Compound, Space group, System, Functional, Remark, Result, observed
Ti6In2N, P4/mmm, -, r2SCAN, -, DOS within ~0.2 eV of EF 1.122 states/eV per atom, -
Ta2NiIrPt2Zn2, C222, +1.6% biaxial strain in the (001) plane, r²SCAN+rVV10, -, DOS within ~0.2 eV of EF 0.575 states/eV per atom; energy relative to the unstrained structure 9.716 meV atom⁻¹; mean in-plane stress σ∥ (positive = tensile) 6.697 GPa, -
Rb2Zn2OSeS, Cm, -, r²SCAN+rVV10, doubtful: it includes the strain energy of another functional's geometry, alloy formation enthalpy from the C2/m parent compounds Rb2Zn2OS2 and Rb2Zn2OSe2 4.933 meV atom⁻¹, -
AgAu3C4N4S4, Pm, -, PBEsol, doubtful: the cell and its end members may not have kept one structure, alloy formation enthalpy from the Pnnm parent compounds AgCNS and AuCNS 5.931 meV atom⁻¹, -
Si7C, P-4m2, +0.5% biaxial strain in the (001) plane, optB88-vdW, -, mean atomic volume 18.2 Å³/atom, -
GeBiSe3, R-3, -, r²SCAN+D3(BJ), -, calculated electronic band gap 0.65 eV, -
CuAlCOCl4, P-1, -0.5% uniaxial deformation along [100], r²SCAN+D3(BJ), doubtful: the cell may not be fully relaxed, calculated minimum vertical band gap 4.082 eV, -
ordered CuIn0.5Ga0.5, P4/mmm, -, r²SCAN+SOC, -, calculated electronic band gap 0.00 eV, -
Pd5InGe, P4/mmm, -, MACE-MPA-0 (machine-learned potential), -, elastic stiffness constant C44 55.43 GPa; ν_VRH 0.341; polycrystalline P-wave velocity 4.422 km/s; shear sound speed (polycrystalline) 2.171 km/s; Debye temperature from elastic constants 284.7 K, -
ordered ZnS0.25Se0.5Te0.25, Pmm2, -, r2SCAN, -, lowest zone-center optical phonon frequency (negative if imaginary) 53.58 cm⁻¹; average lattice thermal conductivity at 300 K 11.58 W/(m·K); average lattice thermal conductivity of the isotopically pure crystal at 300 K 12.03 W/(m·K), -
ordered In0.75Ga0.25Se0.75S0.25, R3m, applied [1-100]–[0001] shear of +4.5%, r²SCAN+D3(BJ), without LO-TO splitting, maximum zone-center phonon frequency (no LO-TO splitting) 279 cm⁻¹, -
LaCuS2, P-42_1m, -, PET-OMAD-S (machine-learned potential), -, mean atomic volume 22.3 Å³/atom, LaCuS2 (P21/c): volume = 20.86 Å³/atom (diffraction)